According to DFT-r2SCAN, cubic LaTiO3 [Pm-3m] (-2.4% biaxial strain in the (001) plane) has a volume of 12 Å³/atom. As measured, unstrained LaTiO3 (Pm-3m) has a volume of 12.05 Å³/atom (diffraction).
At the DFT-PBE level, MgZn2Te3 [Pmm2] shows a volume of 31 Å³/atom.
At the DFT-PBEsol level, hexagonal CdTe shows a volume of 34 Å³/atom. When CdTe (F-43m) is measured, the volume is 34.01 Å³/atom (diffraction).
According to SevenNet-l3i5 (machine-learned potential), RuCo3Si4 [R3] has a volume of 12 Å³/atom.
According to r2SCAN+rVV10, PbCdS2 [Cm] (at 1 GPa) has a volume of 23 Å³/atom.
According to PBE+D3(BJ), ordered Zr0.5Ti0.5NCl [Pmm2] has a volume of 18 Å³/atom.
At the DFT-PBE level, HfSnO4 [P2/c] shows a volume of 12 Å³/atom.
According to PET-OMat-S (machine-learned potential), A15 Mo3Ir (-1.5% biaxial strain in the (110) plane) has a volume of 15 Å³/atom.
According to PET-OMat-S (machine-learned potential), B2 TiRu [Pm-3m] (at 4.5 GPa) has a volume of 14 Å³/atom. In experiments on TiRu (Pm-3m) at ambient pressure, the volume is 14.42 Å³/atom (diffraction).
At the SevenNet-0 (machine-learned potential) level, ordered Ta0.5Nb0.5C [Imma] shows a volume of 11 Å³/atom.
According to DFT-PBE, W4Ni2C [Fd-3m] has a volume of 13 Å³/atom.
At the SevenNet-l3i5 (machine-learned potential) level, PbPtCl6 [R-3m] (remark: doubtful: it relaxed to a cell whose proportions differ from the given one's by over 8%) shows a volume of 32 Å³/atom.
According to PET-OMat-S (machine-learned potential), Au4CuIn2Sn [Pmm2] has a volume of 21 Å³/atom.
At the DFT-PBEsol level, ordered Hf0.25Ti0.75O2 [Cmmm] (+1.5% uniaxial strain along [010]) shows a volume of 11 Å³/atom.
At the SevenNet-l3i5 (machine-learned potential) level, TbY2O4Cl [P4/mmm] (at 3 GPa) shows a volume of 17 Å³/atom.
According to DFT-PBEsol, WTiSi2 [Pm] (+0.8% uniaxial strain along [100]) has a volume of 14 Å³/atom.
At the PET-OMat-S (machine-learned potential) level, rutile-type ZrO2 [P42/mnm] shows a volume of 13 Å³/atom. Measurements on ZrO2 (P21/c) find a volume of 11.72 Å³/atom (diffraction).
According to revPBE, AlNbO4 [P-4m2] has a volume of 10 Å³/atom.
According to MACE-MPA-0 (machine-learned potential), Ga2AlP2As [I-4m2] has a volume of 22 Å³/atom.
At the MACE-MPA-0 (machine-learned potential) level, AgCu11Al4 [P-4m2] shows a volume of 13 Å³/atom.
According to r2SCAN+rVV10, ordered Zr0.5Ti0.5NI [Pmm2] has a volume of 23 Å³/atom.
At the PET-OMat-S (machine-learned potential) level, ordered In0.5Ga0.5As [R-3m] (+1.6% biaxial strain in the (0001) plane) shows a volume of 22 Å³/atom.
According to CHGNet 0.3.0 (machine-learned potential), In4AlBN6 [P3m1] (at 16 GPa) has a volume of 12 Å³/atom.
At the DFT-PBEsol level, Cs2ZrBr3I3 [R3m] shows a volume of 39 Å³/atom.
At the PET-OMAD-S (machine-learned potential) level, ordered Ga0.4Al0.6As [R3m] shows a volume of 23 Å³/atom.
At the Tersoff (force field) level, ordered Si0.5Ge0.5 [Pmma] shows a volume of 21 Å³/atom.
According to PET-OMat-S (machine-learned potential), Au5CoSn2 [Pmm2] (at 2.5 GPa) has a volume of 18 Å³/atom.
According to PET-MAD-S 1.6 (machine-learned potential), CuAlTi2O6 [R3] (-0.75% biaxial strain in the (0001) plane) has a volume of 10 Å³/atom.
According to DFT-PBE, Ge2BiSb3S8 [C222] has a volume of 24 Å³/atom.
At the PBE+D3(BJ) level, BiSbSe3 [Pnma] (-3% uniaxial strain along [010]) shows a volume of 27 Å³/atom.
According to DFT-PBEsol, Ti2SnO6 [C222] has a volume of 21 Å³/atom.
According to DFT-PBEsol, GeSiO4 [I-4] (-1% biaxial strain in the (001) plane) has a volume of 15 Å³/atom.